Simulation summary

When bismuth trisulfide (#12) is calculated with HSE03, the calculated lowest direct band-gap energy E_dir is 1.604 eV. When Bi2S3 (Pnma) is measured, the smallest direct gap is 1.7 eV (electrodeposited film).
When RuFeTe2Se2 (#10) is calculated with PET-OMat-S (machine-learned potential), the GH is 61.81 GPa, the Young's modulus (Voigt–Reuss–Hill average) is 156.9 GPa, the Voigt-Reuss-Hill Poisson ratio ν_VRH is 0.269, the polycrystalline longitudinal sound velocity is 4.988 km s⁻¹, the shear sound speed (polycrystalline) is 2.804 km s⁻¹ and the Debye characteristic temperature from elastic data is 341.8 K.
We ran GGA-PBEsol on Au3Al (#221) (lattice parameters set to Au3Mg values) and found that its c44 is 26.65 GPa, its Voigt-Reuss-Hill Poisson ratio ν_VRH is 0.428, its polycrystalline longitudinal sound velocity is 3.318 km s⁻¹, its shear sound speed (polycrystalline) is 1.179 km s⁻¹ and its Debye characteristic temperature from elastic data is 155.4 K.
We ran GGA-PBEsol on hexagonal La2O3 (P-3m1) (+2.25% biaxial strain in the (0001) plane, other dimensions held) (remark: without LO-TO splitting) and found that its ω_max(Γ) is 425 cm⁻¹. Measurements on unstrained La2O3 (P-3m1) find a highest zone-centre phonon of 408 cm⁻¹ (single crystal, Raman spectroscopy).
We ran GGA-PBE on Al12As9SbP2 (#6) (+1.2% biaxial strain parallel to (010)) and found that its harmonic mean of the directional hole effective masses is 0.250 m₀, its E_strain is 3.001 meV per atom and its mean in-plane normal stress in the tension-positive convention is 1.683 GPa.
We ran GGA-PBEsol on Sr2TiSnO6 (#83) and found that its atomic volume is 13 A^3/atom.
We ran GGA-PBEsol on BaCuIrAs2 (#119) and found that its electronic density of states near the Fermi level (within about 0.4 eV) is 0.653 states/eV per atom.
When PtRu2GaAl2 (#65) is calculated with PET-OMat-S (machine-learned potential), the compression modulus is 193 GPa.
When InSc4N5 (R-3m) is calculated with r2SCAN meta-GGA, the electron band mass is 0.42 m₀.
We ran MACE-MPA-0 (machine-learned potential) on ZrCrCu6 (#25) and found that its lowest zone-center optical phonon frequency (negative if imaginary) is 100.2 cm⁻¹.
When ordered In0.75Al0.25N (#12) is calculated with HSE06 hybrid DFT, the calculated lowest direct band-gap energy E_dir is 2.258 eV.
We ran r2SCAN meta-GGA on YGdCuO4 (Cmcm) and found that its electronic density of states near the Fermi level (within about 0.4 eV) is 0.107 states/eV per atom, its degree of spin polarisation around EF is 0.93 % and its highest spin moment of any atom is 6.838 μ_B.
We ran PET-OMat-S (machine-learned potential) on MoTiCN (#123) and found that its atomic volume is 10 A^3/atom.
We ran GGA-PBE on MnFeAlSb (#4) and found that its lattice parameter along the a axis is 4.872 angstrom, its lattice constant b is 4.940 angstrom, its unit-cell parameter c is 4.912 angstrom, its volumetric mass density is 7.291 g/cc, its average nearest-neighbor distance ⟨dNN⟩ is 2.516 angstrom and its conventional unit cell angle β is 90.04 deg.
We ran GGA-PBEsol on La2ZnTiO6 (R-3) (-3% biaxial strain in the (0001) plane) (remark: doubtful) and found that its electron band mass is 1.78 m₀.
When titanium (#229) is calculated with GGA-PBEsol, the electronic density of states near the Fermi level (within about 0.2 eV) is 2.145 states/eV per atom, the average band velocity magnitude at EF is 3.133 10⁵ m/s and the structural energy difference ΔE relative to the hcp phase is 101.6 meV per atom.
When PdRuNi2Ge2Si2 (#6) (under 20 GPa) is calculated with PET-OMat-S (machine-learned potential), the atomic volume is 13 A^3/atom.
When sodium bismuth sulfide (#166) (under 4.5 GPa) is calculated with revPBE, the calculated lowest direct band-gap energy E_dir is 1.599 eV. When NaBiS2 (alloy, Fm-3m) is measured, the band gap is 1.4 eV (nanostructure, optical absorption).
We ran RPBE on BaIn2 (#129) (-4.5% strain applied along the [110] axis) and found that its atomic volume is 36 A^3/atom.
We ran GGA-PBEsol on aluminum orthophosphate (#82) (+2.4% strain applied along the [110] axis) and found that its electron band mass is 0.57 m₀.
We ran HSE06 hybrid DFT on CdHgSSe (#160) (-1.5% biaxial strain parallel to (0001)) and found that its calculated lowest direct band-gap energy E_dir is 0.793 eV.
We ran r2SCAN+rVV10 on ordered Cs0.5Rb0.5Au (#225) and found that its calculated lowest direct band-gap energy E_dir is 1.731 eV.
When ordered W0.75Mo0.25Se2 (#187) (+1.5% strain applied along the [1-100] axis) is calculated with rev-vdW-DF2, the average transverse strain is -0.291 %.
When Cd2ZnS2Se (I-4m2) (+0.5% biaxial strain in the (001) plane) is calculated with Stillinger-Weber (force field), the atomic volume is 24 A^3/atom.